First-principles data

orthorhombic FeGaGe (Fddd, orthorhombic)
functional: DFT-r2SCAN
B0: 84 GPa

tetragonal Rb3PdO2 (P4_12_12, tetragonal)
functional: DFT-r2SCAN
volume per atom: 24.8 Å³/atom

trigonal Li2CrNb2S6 (P-3m1, trigonal)
functional: r2SCAN+rVV10, by a search for non-collinear orders
net moment μ_net with unconstrained spin directions: 0.00 μB per formula unit

zavaritskite (BiOF)
functional: DFT-r2SCAN
formation energy: -1.92 eV/atom

monoclinic YCoGaTe5 (C2/m, monoclinic)
functional: r2SCAN+rVV10
calculated density: 6.07 g cm⁻³
ΔE vs. competing phases: 139 meV atom⁻¹
cohesive energy (E_coh): 3.69 eV/atom

monoclinic HoGaBr6 (P2_1/c, monoclinic), no spin
functional: r2SCAN+rVV10
volume per atom: 33.1 Å³/atom

hexagonal LiFe3Co3P4 (P-6m2, hexagonal)
functional: DFT-r2SCAN
calculated density: 6.26 g cm⁻³
ΔE vs. competing phases: -6 meV atom⁻¹
cohesive energy (E_coh): 4.44 eV/atom
electronic density of states at the Fermi level N(EF): 0.23 per eV per atom

tetragonal In2S3 (I4_1/amd, tetragonal), no spin
functional: r2SCAN+rVV10
volume per atom: 23.7 Å³/atom
lab value: In2S3 (I41/amd): volume = 23.49 Å³/atom (293 K, diffraction)

monoclinic YMo3O6 (C2/m, monoclinic)
functional: DFT-r2SCAN
net magnetic moment μ: 0.00 μB per atom

cubic Cs2Te (Fm-3m, cubic)
functional: r2SCAN+rVV10
formation energy: -1.24 eV/atom
lab value: Cs2Te (Pnma): formation enthalpy = -361.42 kJ/mol (solution calorimetry)

rhombohedral Ni2Be17 (R-3m, rhombohedral)
functional: DFT-r2SCAN
net magnetic moment μ: 0.00 μB per atom

SrCa3Pb2Sn2Po6Te2 (Fmmm)
functional: DFT-r2SCAN
net magnetic moment μ: 0.00 μB per atom

Au2ScRuO6 (P2/m)
functional: DFT-r2SCAN
calculated density: 8.21 g cm⁻³
ΔE vs. competing phases: 71 meV atom⁻¹
cohesive energy (E_coh): 4.74 eV/atom
electronic density of states at the Fermi level N(EF): 0.18 per eV per atom

delafossite CuGaO2 (R-3m)
functional: DFT-r2SCAN
formation energy: -1.51 eV/atom

Ti17CrAl6 (Amm2)
functional: DFT-r2SCAN
volume per atom: 16.6 Å³/atom

rhombohedral Mn4Ga (R-3m, rhombohedral)
functional: DFT-r2SCAN
formation energy: -0.12 eV/atom

Ni3Pd11Sb2 (Pmmn)
functional: DFT-r2SCAN
remark: the magnetic order is undecided
net magnetic moment μ: 0.15 μB per atom

Sn3Bi2 (C2/c)
functional: r2SCAN+rVV10
calculated density: 7.11 g cm⁻³
ΔE vs. competing phases: 48 meV atom⁻¹
cohesive energy (E_coh): 3.05 eV/atom
electronic density of states at the Fermi level N(EF): 0.03 per eV per atom

hexagonal Al2HfS5 (P6_3mc, hexagonal)
functional: r2SCAN+rVV10
net magnetic moment μ: 0.00 μB per atom

monoclinic Ag2IrGa (P2_1/m, monoclinic)
functional: DFT-r2SCAN
volume per atom: 15.9 Å³/atom

MnCo4InAl2 (I4/mmm)
functional: DFT-r2SCAN
B0: 148 GPa

monoclinic Y3GeTaCl5 (P2_1/m, monoclinic)
functional: r2SCAN+rVV10
remark: the magnetic order is undecided
net magnetic moment μ: 0.01 μB per atom

hexagonal GeW2S6 (P-6m2, hexagonal)
functional: r2SCAN+rVV10
volume per atom: 19.2 Å³/atom

cubic Sc6Ga2N (Fm-3m, cubic)
functional: DFT-r2SCAN
remark: the magnetic order is undecided
net magnetic moment μ: 0.12 μB per atom